Simulation summary

crystal, symmetry, case, functional, result, measured
tetragonal Ta3WRu2, P4/mmm, -, PBEsol, density of states within about 0.2 eV of the Fermi level 0.700 states/eV per atom; shear modulus (Hill average) 94.15 GPa; Young's modulus (Hill average) 253.0 GPa; elastic constant C11 377.6 GPa; elastic constant C12 246.5 GPa; elastic constant C13 185.7 GPa, -
rhombohedral Zr2GaC, R3m, "germanium atom occupying a gallium lattice site, substituted fraction x = 1/7", r²SCAN, substitution energy -0.4 eV, -
tetragonal Sc4CSn2(001) surface, I4/mmm, 14.8 Å thick film, HSE06, electron affinity 3.5 eV, -
orthorhombic MoCo5Pt6, Immm, -, PBEsol+DMFT, largest lasting moment of a d shell in the paramagnet 1.524 μB; largest instantaneous moment of a d shell 1.857 μB; mass enhancement of the quasiparticles 2.861, -
Ti6V6MnCu2, Fmmm, -, HSE06, density of states within about 0.4 eV of the Fermi level 0.861 states/eV per atom, -
ScAlNb2O8, Cm, "neutral Nb interstitial, 36-atom cell", TASK, net spin moment of the cell 0.998 μB; largest spin moment on one atom 0.593 μB, -
PbCl2-type CaF2, -, "neutral fluorine self-interstitial, 48-atom supercell", HSE06, calculated widest gap near the Fermi level 5.825 eV; calculated gap between filled and empty levels 4.069 eV; net spin moment of the cell 1 μB; largest spin moment on one atom 0.500 μB, undoped CaF2 (Fm-3m): band gap 12.0 eV
GdPdSb, P63mc, "(10-10) surface, 15.8 Å film", PBEsol, net magnetic moment 2.3 μB/atom, -
trigonal Cu4Ga3AlO8, P-3m1, -, rev-vdW-DF2+U, calculated widest gap near the Fermi level 1.464 eV; calculated gap between filled and empty levels 1.464 eV, -
rhombohedral Rh3Co4(11-20) surface, R3m, 3.9 Å thick film, r²SCAN, net magnetic moment 1.7 μB/atom, -
monoclinic LaHS2(010) surface, P2_1/m, 13.2 Å thick film, HSEsol, electron affinity 2.6 eV, -
cubic RbBaRhF6, F-43m, "chlorine atom occupying a fluorine lattice site, Cl doping level: 16.7%", rVV10, calculated widest gap near the Fermi level 1.915 eV; calculated gap between filled and empty levels 1.915 eV, -